- cubic sodium tetraselenoantimonate (space group I-43m), under biaxial strain of +1.5% in the (001) plane: PBEsol cell volume per atom 26 Å³/atom; vs observed: unstrained Na3SbSe4 (I-43m): volume 26.38 Å³/atom (diffraction)